PET-OMAD-S (machine-learned potential) run on orthorhombic Ca-Sn compound CaSn (Cmcm) finished: bulk modulus K = 38 GPa
TM run on full-Heusler FeCo₂In finished: total magnetic moment per atom = 1.28 μ_B/atom
r2SCAN run on orthorhombic ordered Mg₀.₂₅Cd₀.₂₅Zn₀.₅ (Cmmm) finished: density of states N(E) averaged over approximately EF ± 0.2 eV = 0.325 states/eV per atom, direction-averaged Drude plasma frequency = 9.650 eV, orientationally averaged ρλ figure of merit = 7.524 10⁻¹⁶ Ω m²
r2SCAN run on trigonal Ga₄N₃As (P3m1), +1.5% uniaxial strain along [1-100] finished: unit-cell parameter a = 3.396 Å, cell length c = 11.23 Å, crystallographic density Dx = 5.922 g/cm^3, ⟨dNN⟩ = 2.006 Å, shortest bond length from As to its first coordination sphere = 2.291 Å, maximum first-shell As–neighbour separation r_max = 2.459 Å
AM05 run on tetragonal ordered Mg₀.₅Zn₀.₅Te (P-4m2), +0.5% biaxial strain in the (100) plane finished: average volume per atom = 31.8 Å3/atom
HSE06 run on trigonal zirconium palladium oxide (ZrPd₂O₆) (P-31m), +0.5% uniaxial strain along [1-100] (remark: doubtful: the k-points may have missed a band edge, or a crossing of bands) finished: calculated band gap = 2.73 eV
r²SCAN+SOC run on rhombohedral Sr-Ca-Pt-Zn compound SrCaPt₃Zn (R3m), -0.75% uniaxial strain along [1-100] finished: density of states N(E) averaged over approximately EF ± 0.2 eV = 0.281 states/eV per atom, energy relative to the unstrained structure = 0.556 meV atom⁻¹, σ_uniaxial (tensile > 0) = -1.264 GPa
PET-MAD-S 1.6+D3(BJ) (machine-learned potential) run on trigonal Hf₂PtS₅Se (P3m1), +2% uniaxial strain along [1-100] (remark: without LO-TO splitting) finished: ω_max(Γ) = 337 cm^-1
HSE06+D3(BJ) run on trigonal titanium tin platinum selenide (TiSnPtSe₆) (P3m1), +3.6% biaxial strain in the (0001) plane, other dimensions held (remark: doubtful: the gap is so narrow that the bands may be crossed or inverted) finished: calculated band gap = 0.10 eV
AM05 run on rhombohedral Fe-Ru-Al compound FeRu₂Al (R-3m) finished: density of states N(E) averaged over approximately EF ± 0.4 eV = 0.777 states/eV per atom, largest local spin magnetic moment μ_spin = 2.737 Bohr magnetons
SOGGA run on cubic sodium cadmium arsenide (NaCdAs) (F-43m) finished: GH = 26.12 GPa, VRH-averaged elastic modulus E = 65.92 GPa, elastic stiffness constant C11 = 82.83 GPa, elastic stiffness constant C12 = 27.73 GPa, elastic stiffness constant C44 = 25.21 GPa, Poisson's ratio from the Hill-averaged bulk and shear moduli = 0.262
r2SCAN run on PbZn3Te4 (P-43m) finished: calculated minimum direct band gap = 1.426 eV
HSE06 run on NiAs-type magnesium telluride (P6₃/mmc), +3% shear strain between [1-100] and [11-20] finished: calculated band gap = 1.47 eV; vs expt.: unstrained MgTe (phase not stated): band gap 3.49 eV
HSE06 run on monoclinic ordered CdSe₀.₂₅Te₀.₇₅ (Pm), -0.5% biaxial strain in the (001) plane finished: maximum first-shell Te–neighbour separation r_max = 2.861 Å, strain component in the direction normal to (001) = 0.497 %
RS-DDH run on rhombohedral CaB₂SiO₆ (R-3), +2% biaxial strain in the (11-20) plane, other dimensions held finished: calculated band gap = 9.32 eV
PBEsol+SOC run on tetragonal lanthanum manganese aluminum carbide (LaMn₂Al₂C) (P4/mmm) (remark: doubtful: the result may owe much to the strain of another method's geometry) finished: density of states N(E) averaged over approximately EF ± 0.4 eV = 0.592 states/eV per atom, largest local spin magnetic moment μ_spin = 1.168 Bohr magnetons
PBEsol run on Li2SnO3 (Cmc21) (remark: without LO-TO splitting) finished: ω_max(Γ) = 678 cm^-1
HSE06 run on tetragonal Ta-Ag-Zn compound TaAgZn₂ (P4mm), on the lattice of TaCuZn2 finished: calculated band gap = 0.00 eV
PET-OMat-S (machine-learned potential) run on L12 TaRh3 (Pm-3m) finished: average volume per atom = 14.7 Å3/atom; vs expt.: volume 14.38 Å³/atom (diffraction)
PBEsol run on TaRuIrRh (Pmmm) (remark: without LO-TO splitting) finished: ω_max(Γ) = 211 cm^-1
MACE-MPA-0+D3(BJ) (machine-learned potential) run on HfSiO4 (I41/amd), +1% biaxial strain in the (001) plane finished: energy relative to the unstrained structure = 2.729 meV atom⁻¹, mean biaxial stress (tension positive) = 3.914 GPa
optB88-vdW run on 3R-niobium disulfide, -0.5% biaxial strain in the (0001) plane finished: density of states N(E) averaged over approximately EF ± 0.2 eV = 0.958 states/eV per atom, average Fermi velocity = 2.154 10⁵ m/s, energy relative to the unstrained structure = 0.568 meV atom⁻¹, mean biaxial stress (tension positive) = -1.194 GPa
WC run on trigonal lanthanum copper sulfide (LaCuS₂) (P3m1), at 1 GPa finished: calculated minimum direct band gap = 1.752 eV
r2SCAN run on monoclinic Zn-Cu-Ir-Sn compound ZnCuIr₄Sn₄ (C2/m) finished: crystallographic density Dx = 12.73 g/cm^3, ⟨dNN⟩ = 2.666 Å, unit-cell parameter a = 13.29 Å, unit-cell parameter b = 4.344 Å, cell length c = 7.527 Å, ∠(a, c) of the conventional cell = 124.5 degrees